Computed values

At the optB88-vdW level, ordered W0.5Mo0.5 in R3 shows a DOS near E_F (about ±0.2 eV) of 0.446 states/eV per atom.

According to MS0, C1 N1 V2 W4 in P-3m1 has a DOS near E_F (about ±0.2 eV) of 0.767 states/eV per atom.

According to optB88-vdW, Al1 Ca3 F1 O4 in I4/mcm (on the lattice of Sr3AlO4F) has a theoretical E_gap of 3.56 eV.

According to GGA-PBEsol, ordered CuBS0.5TeSe0.5 in C2 has a V/N of 17.9 A^3/atom.

At the r²SCAN level, Ag1 Au1 Ni10 in C2/m (remark: doubtful) shows a transverse wave speed c_T in a polycrystalline solid of 2.710 km/s and an elastic Debye temperature θ_D of 397.6 K.

At the PET-OMAD-S (machine-learned potential) level, CsBr in P63/mmc (started as P63/mmc) (remark: without LO-TO splitting) shows a highest Γ-point phonon frequency of 89 cm⁻¹. When CsBr (Pm-3m) is measured, the highest zone-centre phonon is 76.39 cm⁻¹ (measured phonon dispersion).

At the r²SCANh+SOC level, ordered Hg0.25Zn0.75S0.75Te0.25 in R3m (-1.6% uniaxial strain along [1-100]) shows a V/N of 22.7 A^3/atom.

At the HSE12 level, Co1 Ni7 in Fm-3m shows a DOS near E_F (about ±0.2 eV) of 0.275 states/eV per atom, a spin polarization around the Fermi energy of -30.84 % and a largest single-site spin moment (m_max) of 2.159 μ_B.

According to HSE, As1 Bi1 O6 Sr1 in P312 (-2.4% biaxial strain in the (0001) plane) has a wavenumber of the lowest-lying optical phonon at the Brillouin zone centre (negative if imaginary) of 114.4 cm⁻¹.

According to r²SCAN, ScHf3Ti2 in P-62m has a bulk resistivity at room temperature of 46.9 μΩ cm.

According to DFT-LDA, Ag1 Ni5 in Cmmm (remark: doubtful: it includes the strain energy of another functional's geometry) has an E_form of 0.18 eV atom⁻¹.

According to GGA-PBEsol, La3CuAl3Si2 in P-62m has a theoretical E_gap of 0.00 eV.

According to r²SCAN, Cd1 Pb1 S1 Se1 in P-6m2 (remark: without LO-TO splitting) has a highest Γ-point phonon frequency of 238 cm⁻¹.

According to PET-MAD-S 1.6 (machine-learned potential), Al1 Na1 S2 in R-3m (remark: without LO-TO splitting) has a highest Γ-point phonon frequency of 448 cm⁻¹.

According to GGA-PBEsol, Cu1 Mg1 Y2 in P4/mmm (remark: doubtful) has a bulk resistivity at room temperature of 44.5 μΩ cm.

At the r²SCAN level, cubic KTaO3 shows an orientationally averaged electronic relative permittivity ε_r,∞ of 4.912, a static refractive index n(0) averaged over directions of 2.216 and a birefringence n_∥ − n_⊥ relative to the optic axis of 0.000. When KTaO3 (Pm-3m) is measured, the electronic permittivity is 4.592 and the refractive index is 2.24 (cubic perovskite, at 633 nm, 298 K).

At the GGA-PBEsol level, Al4 Sr1 Zn3 in P4/mmm (remark: without LO-TO splitting) shows a highest Γ-point phonon frequency of 286 cm⁻¹.

According to HSE, Ru5 Ti2 W1 in Fmm2 (remark: doubtful: it relaxed to a cell whose proportions differ from the given one's by over 8%) has an E_form of -0.32 eV atom⁻¹.

At the HISS level, Heusler ZrRu2Sn (+1% biaxial strain in the (001) plane) shows a wavenumber of the lowest-lying optical phonon at the Brillouin zone centre (negative if imaginary) of 187.6 cm⁻¹.

According to DFT-LDA, Pb2 Y1 in Cmcm (-0.75% biaxial strain in the (100) plane) has a DOS near E_F (about ±0.2 eV) of 0.511 states/eV per atom.

According to HISS+SOC, Ba1 Cu1 Sc1 Te3 in P2_1/m has a theoretical minimum direct band gap of 0.944 eV.

According to PET-MAD-S 1.6 (machine-learned potential), Au2 F6 Ra1 in Immm (remark: without LO-TO splitting) has a highest Γ-point phonon frequency of 466 cm⁻¹.

At the PBEsol+DMFT level, N3 O1 Ti4 in Cmmm shows a theoretical E_gap of 0.00 eV.

According to MS0, As1 B4 P2 Sb1 in P-4m2 (remark: doubtful) has an electron effective mass m* of 0.32 m0.

According to GGA-PBEsol, Mg1 O1 in P6_3mc has a wavenumber of the lowest-lying optical phonon at the Brillouin zone centre (negative if imaginary) of 47.43 cm⁻¹.

According to rigid-ion Morse (force field), Ba3 Mg1 O4 in Pm-3m has a Hill shear modulus of 32.74 GPa, a VRH Young's modulus of 83.43 GPa, a maximum phonon frequency at Γ (simulation cell) of 442.5 cm⁻¹, a Poisson's ratio ν_H in the Hill approximation of 0.274, a longitudinal wave velocity of the polycrystalline aggregate of 4.375 km/s and a transverse wave speed c_T in a polycrystalline solid of 2.441 km/s.

At the HSE06+BSE level, O5 S1 Sc2 Sr3 in P4/mmm (+1.5% biaxial strain in the (001) plane) shows a refractive index n at 589 nm with electron-hole interaction of 2.272.

At the PET-MAD-S 1.6+D3(BJ) (machine-learned potential) level, K2 Rb1 Sc3 Se6 in Cm (remark: without LO-TO splitting) shows a highest Γ-point phonon frequency of 291 cm⁻¹.

According to HSE, Cs2 Na1 Se4 Ta1 in I-42m has a theoretical E_gap of 2.95 eV.

According to DFT-LDA, Ba2PtAu in Amm2 (at 6 GPa) has a DOS near E_F (about ±0.2 eV) of 0.533 states/eV per atom and an avg. Fermi velocity v_F of 5.423 10⁵ m/s.

At the DFT-LDA level, In2 Te5 in I4/m (remark: without LO-TO splitting) shows a highest Γ-point phonon frequency of 193 cm⁻¹.

According to r²SCAN+SOC, Nb2Zr4B3C in C2 has a DOS near E_F (about ±0.2 eV) of 0.644 states/eV per atom.